Calculated properties

According to HSEsol, HoFeO3 (Pnma) has a unit-cell parameter a of 5.531 Å, a lattice constant b of 7.515 Å and a c lattice constant of 5.201 Å. In experiments on it, a = 5.283, b = 5.591, c = 7.61 Å (orthorhombic GdFeO3-type perovskite, 300 K, Pbnm setting, powder XRD, on the paper's own axes). According to AM05, D022 Pt3V has a V spin magnetic moment m_s of 0.00 μ_B and a Pt spin magnetic moment m_s of 0.00 μ_B. In experiments on Pt3V (phase not stated), the ordered moment is 1 μB (for V, 1.7 K, atomically ordered). According to DFT-HSE06, MoPt (Pmma) has a volume per atom of 14.9 Å³/atom. At the LAK level, NaH3Se2O6 (P21/c) shows a unit-cell parameter a of 5.789 Å, a lattice constant b of 4.862 Å, a c lattice constant of 11.563 Å and a lattice angle β of 118.66 degrees. At the BEEF-vdW level, cubic thallium manganese chloride shows an E_f of -1.30 eV per atom. According to BLYP, zinc chromite (Fd-3m) has a static dielectric constant κ of 11.7. According to r²SCANh, M'-type yttrium tantalate (at the r2SCAN geometry) has a computed band gap E_g of 5.46 eV. Experiment gives it an optical gap of 5.1 eV (at an unstated temperature, from absorption and luminescence, on a powder). At the vdW-DF-cx level, pyrope garnet Al2Mg3Si3O12 shows an incompressibility of 165 GPa. In experiments on it, the bulk modulus is 172 GPa (pyrope, garnet, 298 K, isothermal, Birch-Murnaghan fit with K0' = 1.6, X-ray compression). At the SCAN level, 1T-TiSe2 (P-3m1) shows an isotropic modulus of rigidity of 20.0 GPa, an isotropic modulus of elasticity E of 48.9 GPa, an orientation-averaged Poisson's ratio of 0.222, an elastic modulus C11 of 112 GPa, an elastic modulus C12 of 24.1 GPa and an elastic modulus C13 of 8.1 GPa. When it is measured, the C11 is 120 GPa and the C12 is 42 GPa (trigonal, single crystal, inelastic neutron scattering). At the vdW-DF3-opt2, Reuss's bound, as under hydrostatic pressure level, rhombohedral antimony (R-3m) shows an incompressibility of 36 GPa. As measured, it has a bulk modulus of 38.3 GPa (298 K). According to vdW-DF2, PdH (Fm-3m) has an E_f of 0.15 eV per atom. According to HSE06+D3, rock-salt EuSe (Fm-3m) has a volume per atom of 28.2 Å³/atom. Measurements on it find a volume of 29.66 Å³/atom (diffraction). According to revPBE, Sn3Ce (Pm-3m) has an E_f of -0.52 eV per atom. Measurements on it find a formation enthalpy of -234.4 kJ/mol (powder, direct calorimetry). According to LAK, RbH3Se2O6 (P212121) has an E_f of -1.13 eV per atom. At the OFR2 level, Au2Ti (I4/mmm) shows a unit-cell parameter a of 3.419 Å and a c lattice constant of 8.502 Å. In the lab, it shows a = 3.419 Å. According to revTPSS, L12 Pt3Cr has an E_f of -0.25 eV per atom.